With r2SCAN+rVV10, we obtain for Pd3Hg5Te (space group Pnma) a bulk modulus of 89 GPa.
With r2SCAN+U, we obtain for NiO (space group P6₃/mmc, No. 194) a bulk modulus of 212 GPa. Experimentally, NiO (halite, Fm-3m) has a bulk modulus of 199 GPa (static compression).
Calculations on InCdSbTe (space group R3m, No. 160) with r2SCAN+rVV10 yield a bulk modulus of 39 GPa.
With r²SCAN, we obtain for VHgTe₂ (space group P6₃/mmc, No. 194) a bulk modulus of 23 GPa.
With r2SCAN+rVV10, we obtain for AgMoAsS (space group P3m1, No. 156) a bulk modulus of 104 GPa.
Calculations on GaAuHf (space group Pnma, No. 62) with r²SCAN yield a bulk modulus of 151 GPa.
Calculations on VAs₂O₄ (space group P4₂/mbc, No. 135) with r2SCAN+U yield a bulk modulus of 70 GPa.
Calculations on Pd₂Fe₄Ba₃As₆ (space group I4/mmm, No. 139) with r²SCAN yield a bulk modulus of 61 GPa.
With r²SCAN, we obtain for BiCrVTi₅ (space group Pmm2, No. 25) a bulk modulus of 98 GPa.
With r²SCAN, we obtain for AlF₃ (space group Fd3̄m, No. 227) a bulk modulus of 83 GPa. When AlF3 (R-3c) is measured, the bulk modulus is 53.06 GPa (powder, 295 K, diamond-anvil X-ray diffraction).
Calculations on Co₂TaZr (space group P2₁/m, No. 11) with PBEsol yield a bulk modulus of 193 GPa.
Calculations on Sc₃CHS₂ (space group R3m, No. 160) with r2SCAN+rVV10 yield a bulk modulus of 127 GPa.
With PBEsol, we obtain for ZrTiMn4 (space group P63mc) a bulk modulus of 216 GPa.
Calculations on Zn₂Cd₂CuNi (space group P4mm, No. 99) with r2SCAN+rVV10 yield a bulk modulus of 106 GPa.
Calculations on MnTiSi (space group Pnma, No. 62) with r²SCAN yield a bulk modulus of 130 GPa.
With r²SCAN, we obtain for Cu₅Ag₄O₁₀ (space group P1̄, No. 2) a bulk modulus of 69 GPa.
With r²SCAN, we obtain for RuFe₃Y₂ (space group R3̄m, No. 166) a bulk modulus of 114 GPa.
Calculations on BaNi(SeO4)2 (space group R-3) with r2SCAN+U yield a bulk modulus of 55 GPa.
Calculations on CsClO₄ (space group P4/nmm, No. 129) with r²SCAN yield a bulk modulus of 17 GPa. Experimentally, CsClO4 (Pnma) has a bulk modulus of 15 GPa.
Calculations on MoHf₂O₅ (space group P1̄, No. 2) with r²SCAN yield a bulk modulus of 149 GPa.
Calculations on BePt₄Pd₆Co₄ (space group I4/mmm, No. 139) with PBEsol yield a bulk modulus of 230 GPa.
Calculations on Cu₄Mn₃Si (space group R3̄m, No. 166) with r²SCAN yield a bulk modulus of 114 GPa.
With r²SCAN, we obtain for Al₉Ga₆PtSc₁₆ (space group Fm3̄m, No. 225) a bulk modulus of 84 GPa.
With r²SCAN, we obtain for WTi₇N₈ (space group Fm3̄m, No. 225) a bulk modulus of 309 GPa.